At the PBEsol level, In2Cu2S3Se in C2, #5 (uniaxial strain ε = -0.5% along [010]) shows a lowest zone-centre optic mode frequency (negative when imaginary) of 66.37 1/cm.

At the MACE-MPA-0 (machine-learned potential) level, MnFeNi6 in P4/mmm (remark: without LO-TO splitting) shows a maximum zone-center phonon frequency (no LO-TO splitting) of 265 1/cm.

At the PBE level, ScNaK2F6 in P4/mmm, #123 (biaxially strained by +1.6% in the (110) plane, cell otherwise fixed) shows an average nearest-neighbour interatomic distance of 2.264 Å, a minimum distance from Sc to its nearest neighbors of 1.990 Å and a distance from Sc to its farthest first-shell neighbor of 2.174 Å.

At the PBEsol level, Ti2HfCN2 in I4mm shows a heat of formation of -1.64 eV/atom.

According to PBEsol, CsCl-type CoSi in Pm-3m, #221 has an electronic density of states near the Fermi level (within about 0.2 eV) of 0.887 states/eV per atom, a near-E_F spin polarization of -53.62 %, a largest local spin magnetic moment μ_spin of 0.481 Bohr magnetons and a relative energy vs. the P213 polymorph of 204.9 meV/atom.

At the PBE level, TaW2Mo3 in Pm shows an electronic density of states near the Fermi level (within about 0.2 eV) of 0.452 states/eV per atom.

At the PBE+D3(BJ) level, CuBr-IV shows a relative energy vs. the P63/mmc polymorph of -34.94 meV/atom.

At the PBE level, chalcopyrite GaCuSe2 ((001) plane strained biaxially by +1%) shows a calculated energy gap of 0.00 eV. In experiments on unstrained GaCuSe2 (chalcopyrite, I-42d), the band gap is 1.7 eV (298 K).

According to PBEsol, CrWCN in P3m1 has an electronic density of states near the Fermi level (within about 0.2 eV) of 0.518 states/eV per atom, an average Fermi velocity of 3.523 10⁵ m/s, a Drude plasma energy ħω_p averaged over directions of 4.668 eV, a Drude plasma frequency for light polarized in the basal plane of 4.490 eV, a c-axis Drude plasma frequency of 5.004 eV and a product of resistivity and electron mean free path, averaged over directions of 8.887 10⁻¹⁶ Ω m².

According to MACE-MPA-0+D3(BJ) (machine-learned potential), AsSbSeTe2 in R3m, #160 has a B_0 of 25 GPa.

According to r2SCAN, TiW2HfO8 in Cmmm, #65 (uniaxial strain ε = +0.5% along [001]) has an electronic density of states near the Fermi level (within about 0.4 eV) of 0.378 states/eV per atom, an energy relative to the unstrained structure of 0.283 meV/atom and a stress along the uniaxial loading direction (positive for tension) of 1.708 GPa.

At the LDA level, Pb5Ge2Si5 in P3m1, #156 (external pressure of 6 GPa) shows a cell length a of 3.682 Å, a lattice parameter c of 24.26 Å, a calculated density of 7.706 g cm⁻³, an average nearest-neighbour interatomic distance of 2.496 Å, a minimum distance from Pb to its nearest neighbors of 2.607 Å and a distance from Pb to its farthest first-shell neighbor of 3.193 Å.

At the LDA level, Hf3TiO8 in Pmm2 shows a calculated density of 8.577 g cm⁻³, an average nearest-neighbour interatomic distance of 1.994 Å, a cell length a of 6.651 Å, a b-axis length of 6.661 Å and a lattice parameter c of 6.218 Å.

According to LDA, AuPdLi2 in Fm-3m, #225 has a cell length a of 5.910 Å, a calculated density of 10.21 g cm⁻³ and an average nearest-neighbour interatomic distance of 2.559 Å.

According to PBEsol, IrSi in P2_13, #198 (uniaxial strain ∥ [001]: +1%, transverse dimensions constant) has an energy relative to the unstrained structure of 1.530 meV/atom and a stress along the uniaxial loading direction (positive for tension) of 3.780 GPa.

According to SevenNet-l3i5 (machine-learned potential), Ti4CoNiCu2 in P4mm (+1.2% biaxial strain in the (110) plane) has an atomic volume of 14.2 A^3/atom.

At the bond-order (force field) level, Cd2SeTe in P3m1 (+3% biaxial strain in the (0001) plane) shows an energy relative to the unstrained structure of 14.05 meV/atom and a mean in-plane stress σ_∥ (positive = tensile) of 2.344 GPa.

According to optB88-vdW, Zr2BiKO6 in P4/mmm, #123 has an effective mass of electrons of 0.46 m_e.

At the PBE level, VHfO4 in P2_1, #4 shows a minimum distance from V to its nearest neighbors of 1.849 Å and a distance from V to its farthest first-shell neighbor of 2.135 Å.

According to rSCAN, PtTe2 in P-3m1, #164 has a calculated energy gap of 0.00 eV. As measured, PtTe2 (layered 1T, P-3m1) has a band gap of 0.5 eV (monolayer, scanning tunneling spectroscopy).

According to PBEsol, TiZr2HfO8 in Pm, #6 ((001) plane strained biaxially by -2.4%) has a cell length a of 5.206 Å, a b-axis length of 3.326 Å, a lattice parameter c of 7.712 Å, a calculated density of 6.866 g cm⁻³, an average nearest-neighbour interatomic distance of 2.022 Å and a minimum distance from Zr to its nearest neighbors of 2.038 Å.

According to PBE, Ti2LaNaO6 in Amm2, #38 (+5.4% [010]/[001] shear strain) (remark: doubtful) has a hole effective mass m_h* harmonically averaged over directions of 1.348 m_e.

According to MACE-MPA-0 (machine-learned potential), MgNaPO3 in Cmcm, #63 has a heat of formation of -1.85 eV/atom.

According to PBEsol, a sheet of HfSnS4 has an ionisation energy of 6.52 eV.

At the GFN1-xTB (tight binding) level, Ti3HfO8 in Cm, #8 (biaxially strained by +2.4% in the (010) plane, cell otherwise fixed) (remark: doubtful) shows a hole effective mass m_h* harmonically averaged over directions of 3.332 m_e.

At the vdW-DF-cx level, VNbC in P3m1, #156 ((11-20) plane strained biaxially by +3%) shows an atomic volume of 12.9 A^3/atom.

At the CHGNet 0.3.0 (machine-learned potential) level, MnPbSr2O6 in P-3m1, #164 (remark: not the ground state; without LO-TO splitting) shows a maximum zone-center phonon frequency (no LO-TO splitting) of 578 1/cm.

At the WC level, Sn2CoMn in Fm-3m, #225 ((111) plane strained biaxially by -2.4%) (remark: not the ground state) shows a magnetic moment of 0.08 μB/atom.

According to PBEsol, NiCoFe2 in P4mm, #99 (uniaxial strain ε = +1.5% along [100]) (remark: doubtful) has an energy relative to the unstrained structure of 0.689 meV/atom.

According to PBE, Ga7N4P3 in R3m (remark: doubtful: it includes the strain energy of another functional's geometry) has a heat of formation of -0.26 eV/atom.

At the MACE-MPA-0 (machine-learned potential) level, SnSiO4 in P2 shows a lowest zone-centre optic mode frequency (negative when imaginary) of 59.03 1/cm.

According to r2SCAN, Al3B5Sb8 in Pm has a calculated energy gap of 0.00 eV.